Within DFT-r2SCAN, C6CuFeK2N6 (C2/m, No. 12) is found to have a mean Bader charge on potassium atoms of 0.90 e, a mean Bader charge on copper atoms of 1.29 e, a mean Bader charge on iron atoms of 1.05 e, a mean Bader charge on carbon atoms of 0.82 e and a mean Bader charge on nitrogen atoms of -1.51 e.
Na8P4V (Fd-3m, No. 227) was studied in DFT-r2SCAN, where its ΔHf equals -0.55 eV per atom.
Nb2V4Sn3C3 (C2/c) was studied in DFT-r2SCAN, where its electronic density of states at the Fermi level N(EF) equals 0.52 per eV per atom.
AlIrY (Pbcm, No. 57) was studied in DFT-r2SCAN, where its absorptive part ε2 of the interband dielectric function averaged from 800 to 2500 nm equals 22.
In the lab, C8H8BrNO2 (P21) shows a volume of 10.97 Å³/atom (296 K, diffraction). C8H8BrNO2 (P21, No. 4) was studied in r²SCAN+rVV10, where its volume equals 10.1 Å³ per atom.
Within DFT-r2SCAN, Sr3V2O8 (R-3m) is found to have a bulk elastic modulus of 91 GPa.
Within r²SCAN+rVV10 shifted to the HSE06 gap, C13H13CuN3O3 (P21, No. 4) is found to have a long-wavelength refractive index of 1.77, an ε∞ of 3.15, a refractive index n (λ = 589 nm) of 1.83, a static electronic birefringence of 0.342, a refractive-index anisotropy at 589 nm of 0.379 and an Abbe coefficient of 18.
Within r²SCAN+U+rVV10, AcCl8MnTl2 (P-1, No. 2) is found to have an electron band mass of 7.90 m0.
Within DFT-r2SCAN, Ag3F8Rh (C222, No. 21) is found to have a normalized volume derivative of the magnetic moment, (V/M)(dM/dV) of 0.73 and a bulk modulus −V(∂P/∂V) of 27.2 GPa.
MgNiPt6 (P4/mmm, No. 123) was studied in DFT-r2SCAN, where its absolute local spin moment on Ni including SOC equals 0.98 μ_B.
AlO3Sb (P212121, No. 19) was studied in r²SCAN+rVV10, where its elastic constant C11 equals 93.0 GPa, its elastic constant C12 equals 28.6 GPa, its elastic constant C13 equals 28.8 GPa, its elastic constant C22 equals 100 GPa, its elastic constant C23 equals 15.8 GPa and its elastic constant C33 equals 32.4 GPa.
Within DFT-r2SCAN, CaLaIr2Al (Imm2) is found to have an average Bader volume of Ca of 13.4 Å³, an average Bader volume of La of 22.0 Å³, an average Bader volume of Ir of 30.6 Å³ and an average Bader volume of Al of 10.2 Å³.
Within r²SCAN+U, CuNi2O6Sb (R3, No. 146) is found to have a band-gap shift per unit pressure of 2.6 meV/GPa, a calculated hydrostatic deformation potential of the gap (dE_g/dlnV) of -0.49 eV, a calculated direct band gap deformation potential ∂Eg,dir/∂ln V of -0.52 eV, a normalized volume derivative of the magnetic moment, (V/M)(dM/dV) of 0.11 and a bulk modulus −V(∂P/∂V) of 191 GPa.
Al3Hf2Ta2 (P6/mmm, No. 191) was studied in DFT-r2SCAN, where its imaginary part of the interband dielectric function at 0.5 eV equals 60, its imaginary part of the interband dielectric function at 0.75 eV equals 56, its imaginary part of the interband dielectric function at 1 eV equals 44, its imaginary part of the interband dielectric function at 1.25 eV equals 39, its imaginary part of the interband dielectric function at 1.5 eV equals 39 and its imaginary part of the interband dielectric function at 2 eV equals 29.
Au2CaF12 (C2, No. 5) was studied in r²SCAN+rVV10, where its zz component of the Ca electric-field-gradient tensor in its principal axis system equals -0.89 ×10²¹ V/m², its EFG asymmetry parameter η at the Ca site equals 0.50, its Ca quadrupolar coupling constant CQ (absolute value) equals 0.881 MHz and its highest ν_NQR(Ca) equals 0.184 MHz.
F5NaOPuRb2 (I4mm, No. 107) was studied in DFT-r2SCAN, where its electron mass m* in the basal (ab) plane equals 50 m0.
Cl6CrCsTl (P312, No. 149) was studied in r²SCAN+U+rVV10, where its absolute local spin moment on Tl including SOC equals 0.26 μ_B, its absolute local spin moment on Cr including SOC equals 2.68 μ_B and its net spin moment with SOC equals 2.00 μB per formula unit.
Within DFT-r2SCAN, Ga3Mg2Pd (P63/mmc, No. 194) is found to have a bulk elastic modulus of 89 GPa.
Within r²SCAN+U, Ba2HfMoO6 (I4/mmm, No. 139) is found to have an effective hole mass parallel to the ab plane of 4.9 m0 and a mh* along c of 4.4 m0.
CdCs2O7P2 (Pnma, No. 62) was studied in DFT-r2SCAN, where its O 2p electron count per atom (filled states) equals 5.1 and its occupied O 2p band center relative to the valence band maximum equals -2.60 eV.
Within DFT-r2SCAN, Ga2YZn2 (I4/mmm, No. 139) is found to have a NN Zn–Zn separation of 2.36 angstrom, a nearest-neighbour bond length d(Zn–Ga) of 2.54 angstrom and a nearest-neighbour bond length d(Y–Zn) of 3.12 angstrom.
Within r²SCAN shifted to the HSE06 gap+SOC, RbBiSeS (R3m) is found to have an ordinary refractive index at 589 nm of 4.14 and an index of refraction along c at a wavelength of 589 nm of 3.22.
Within r²SCAN+U+rVV10, CeCl8MnNa2 (P2/m, No. 10) is found to have a Ce 5d electron count per atom (filled states) of 1.9, a Ce 4f electron count per atom (filled states) of 1.0, an occupied Ce 4f band center relative to the valence band maximum of -1.98 eV, a Mn 3d electron count per atom (filled states) of 5.2, an occupied Mn 3d band center relative to the valence band maximum of -2.93 eV and a Cl 3p electron count per atom (filled states) of 5.5.
Within DFT-r2SCAN, Fe2Ni3 (R-3m, No. 166) is found to have a shear modulus G of 74.6 GPa, a Young's modulus of 199 GPa, a negative ratio of transverse to axial strain of 0.33, a density of 8.63 g/cc, a bulk modulus −V(∂P/∂V) of 195 GPa and an elastic anisotropy index Aᵁ of 2.2.